crystal & space group & system & method & result & experiment \\
\hline
CaYSbS & R3m & - & PET-OMAD-S (machine-learned potential) & elastic constant C44 47.33 GPa; νH 0.245; longitudinal sound speed in the polycrystalline material 4.735 km s⁻¹; S-wave velocity of the polycrystalline material 2.752 km s⁻¹; θD from elastic constants 308.4 K & - \\
Al3AsSb2 & P-4m2 & on the lattice of Ga3AsSb2 & PBEsol & computed bandgap 0.71 eV & - \\
CoMo3 & Immm & -0.5% uniaxial strain along [001] & HSE06 & net magnetization 0.59 μB/atom & - \\
Nb2VN3 & Amm2 & - & SevenNet-0 (machine-learned potential) & E_f -0.91 eV atom⁻¹ & - \\
monteponite (cadmium monoxide) & - & - & SCAN & volume 13.0 Å³/atom & volume = 12.95 Å³/atom (diffraction) \\
GeTe (germanium(II) telluride) & P63/mmc & - & LDA & density of states within about 0.2 eV of the Fermi energy 0.174 states/eV per atom; Fermi-surface average of vF 6.149 10⁵ m/s & - \\
L12 Pd3Ag & - & - & r²SCAN+D3(BJ)-ATM & density of states within about 0.2 eV of the Fermi energy 0.979 states/eV per atom; orientationally averaged unscreened plasma frequency 6.686 eV; direction-averaged resistivity scaling figure of merit (ρ0λ) 6.739 10⁻¹⁶ Ω m² & - \\
Al3PAsSb & C222 & - & HSE06 & computed minimum direct energy gap 1.517 eV; directionally averaged hole effective mass (harmonic mean) 0.272 m_0 & - \\